1. cubic sodium bromide (space group Fm-3m), at the lattice parameters of AgBr: SCAN calculated band gap 5.27 eV [experiment: unstrained NaBr (Fm-3m): optical gap = 6.7 eV (lowest absorption peak)]
2. Tl (space group P63/mmc), +1% biaxial strain in the (0001) plane: PBEsol (remark: doubtful) E_strained − E_unstrained 0.971 meV atom⁻¹
3. orthorhombic Ni2Au (space group Immm): PBE calculated band gap 0.00 eV
4. Cs3NbAl2C3 (space group P-62m), +6.75% shear strain between [1-100] and [11-20]: SevenNet-l3i5 (machine-learned potential) E_strained − E_unstrained 10.72 meV atom⁻¹, tangential stress 2.257 GPa
5. CaFe2As2 (space group I4/mmm), on the lattice of BaFe2As2: PBE net magnetization 1.01 μB per atom
6. NaNO2 (space group Imm2), -3.6% biaxial strain in the (100) plane: PBE+D4 E_strained − E_unstrained 7.454 meV atom⁻¹, mean biaxial stress (tension positive) -2.611 GPa
7. monoclinic ordered Ga0.5Al0.5Sb (space group Cm), Cm configuration, 56% heteroatomic pairs: r2SCAN formation energy per atom -0.24 eV per atom
8. tetragonal niobium pentoxide (space group I4/mmm): AM05 calculated smallest direct gap 0.855 eV [experiment: Nb2O5 (orthorhombic, Pbam): band gap = 3.5 eV]
9. trigonal ordered AlSe0.75S0.25 (space group P3m1): PBE+rVV10L reciprocal of the direction-averaged inverse hole effective mass 0.452 m0
10. orthorhombic tetratantalum hafnium pentacarbide (space group Immm), uniaxial [001] strain of +1%: MACE-MPA-0 (machine-learned potential) E_strained − E_unstrained 1.875 meV atom⁻¹, uniaxial stress (tension positive) 5.270 GPa
11. ZnAl2SnO6 (space group P-3m1), +2% biaxial strain in the (0001) plane: SevenNet-l3i5+D3(BJ) (machine-learned potential) lowest optical-branch frequency at the BZ center (negative for an imaginary mode) 70.71 cm⁻¹
12. tetragonal Rh2FeO4 (space group I41/amd): PBE+U average volume per atom 11.7 A^3/atom
13. Ni4SiGe3 (space group Pm), -2.25% biaxial strain in the (010) plane: PBEsol cell length a 5.161 angstrom, lattice constant b 3.507 angstrom, cell length c 5.567 angstrom, ρ 7.923 g/cc, average distance from each atom to its closest neighbor 2.299 angstrom, shortest Si–neighbor distance in the first coordination shell 2.251 angstrom
14. orthorhombic SnTiCaSrO6 (space group Pmm2): r2SCAN (remark: doubtful) conduction-band effective mass 1.99 m0
15. orthorhombic ordered Ge0.375Si0.625 (space group Cmm2): GW (G₀W₀@PBEsol) calculated smallest direct gap 0.743 eV
16. trigonal Al2MgCGe (space group P3m1), external pressure of 3 GPa: r2SCAN volumetric strain -3.140 %